TaTe2Br6 (P-1): calculated and measured properties

### Volume
| source | value | notes |
|---|---|---|
| r2SCAN+D4 | 33.73 Å³/atom | calculated |
| r2SCAN+rVV10 | 32.56 Å³/atom | calculated |
| expt. | 32.77 Å³/atom | diffraction |